Tl7Ag36Te22 (Fm-3m): calculated and measured properties

Volume. Experiment gives 25.28 Å³/atom (diffraction). Calculations give 24.77 Å³/atom with r²SCAN+rVV10.